Simulation summary

As measured, Na6O5Pb (I4mm) has a = 7.707, c = 5.545 Å (diffraction). According to PBE, tetragonal Na6O5Pb [I4mm] has a cell parameter a of 7.825 angstrom, a c of 5.635 angstrom, a ρ of 4.093 g/cm³ and a mean nearest-neighbour distance of 2.270 angstrom.
According to PBEsol, orthorhombic O4SiSn [Cmmm] ((100) in-plane biaxial strain of -1.5%) has a cell parameter a of 6.321 angstrom, a b-axis lattice constant of 6.340 angstrom, a c of 2.913 angstrom, a ρ of 5.997 g/cm³, a mean nearest-neighbour distance of 1.833 angstrom and a shortest bond length from O to its first coordination sphere of 1.767 angstrom.
At the LDA level, Ga2PAs [Pm] (Pm order with 56% unlike pairs) shows a cell parameter a of 6.738 angstrom, a b-axis lattice constant of 3.891 angstrom, a c of 9.524 angstrom, a ρ of 4.894 g/cm³, a mean nearest-neighbour distance of 2.360 angstrom and a ∠(a, c) of the conventional cell of 90.02 deg.
At the PBEsol level, orthorhombic CO6Si2 [C222] (under an applied pressure of 2.5 GPa) shows a cell parameter a of 4.863 angstrom, a b-axis lattice constant of 8.098 angstrom, a c of 5.242 angstrom, a ρ of 2.641 g/cm³, a mean nearest-neighbour distance of 1.477 angstrom and a shortest bond length from Si to its first coordination sphere of 1.609 angstrom.
According to r²SCAN, monoclinic NbO10TaV2 [Pm] has a cell parameter a of 3.781 angstrom, a b-axis lattice constant of 3.631 angstrom, a c of 12.68 angstrom, a ρ of 5.144 g/cm³, a mean nearest-neighbour distance of 1.816 angstrom and a ∠(a, c) of the conventional cell of 96.75 deg.
According to PBE, hexagonal C2GeMn3 [P6_3/mmc] has a cell parameter a of 2.928 angstrom and a c of 16.57 angstrom.
According to r²SCAN, AgBiV4O12 [P-1] (at 5 GPa) has a cell parameter a of 4.962 angstrom, a b-axis lattice constant of 6.921 angstrom, a c of 7.078 angstrom, a ρ of 5.600 g/cm³, a mean nearest-neighbour distance of 1.788 angstrom and an average nearest-neighbor distance at the 6-coordinate Ag site of 2.322 angstrom.
At the PBE+D3(BJ) level, SnVS3Se [P3m1] (at 6 GPa) shows a cell parameter a of 3.359 angstrom, a c of 10.92 angstrom, a ρ of 5.364 g/cm³, a mean nearest-neighbour distance of 2.470 angstrom and an average nearest-neighbor distance at the 6-coordinate V site of 2.422 angstrom.
At the PBEsol level, trigonal O4SnZn3 [P3m1] shows a cell parameter a of 3.278 angstrom, a c of 11.37 angstrom, a ρ of 5.945 g/cm³, a mean nearest-neighbour distance of 2.008 angstrom, a shortest bond length from O to its first coordination sphere of 1.964 angstrom and a longest O–neighbour distance in the first coordination sphere of 2.252 angstrom.
At the PBEsol level, cubic Cl6CuDyRb2 [Fm-3m] shows a cell parameter a of 10.17 angstrom, a ρ of 3.853 g/cm³ and a mean nearest-neighbour distance of 2.706 angstrom.
According to PBEsol, a freestanding sheet of BiSbSe3 has a cell parameter a of 4.048 angstrom, a mean nearest-neighbour distance of 2.844 angstrom, a thickness between the outermost atoms of 6.917 angstrom, a shortest bond length from Sb to its first coordination sphere of 2.788 angstrom and a longest Sb–neighbour distance in the first coordination sphere of 2.975 angstrom.
According to PBE, trigonal CaO3Sr2 [P-3m1] ((0001) in-plane biaxial strain of +2.4%) has a cell parameter a of 3.681 angstrom, a c of 8.693 angstrom, a ρ of 4.287 g/cm³, a mean nearest-neighbour distance of 2.558 angstrom, a shortest bond length from Ca to its first coordination sphere of 2.516 angstrom and a longest Ca–neighbour distance in the first coordination sphere of 2.516 angstrom.
At the PBEsol level, tetragonal MnTe2Zn [P-4m2] shows a cell parameter a of 4.285 angstrom, a c of 6.193 angstrom, a ρ of 5.485 g/cm³, a mean nearest-neighbour distance of 2.638 angstrom, a shortest bond length from Te to its first coordination sphere of 2.633 angstrom and a longest Te–neighbour distance in the first coordination sphere of 2.653 angstrom.
According to PBEsol, monoclinic C8TaTi6W [P2/m] (-2.25% [010] uniaxial strain) has a cell parameter a of 5.315 angstrom, a b-axis lattice constant of 2.985 angstrom, a c of 10.20 angstrom, a ρ of 7.801 g/cm³, a mean nearest-neighbour distance of 2.138 angstrom and a shortest bond length from C to its first coordination sphere of 2.125 angstrom.
According to PBE, hexagonal Cr8HoSi2Sm [P6/mmm] has a cell parameter a of 5.176 angstrom and a c of 7.772 angstrom.
At the PBE level, monoclinic GeSi3W2 [Cm] ((001) in-plane biaxial strain of -1.2%) shows a cell parameter a of 8.509 angstrom, a b-axis lattice constant of 3.220 angstrom, a c of 6.549 angstrom, a ρ of 10.46 g/cm³, a mean nearest-neighbour distance of 2.608 angstrom and a shortest bond length from Ge to its first coordination sphere of 2.620 angstrom.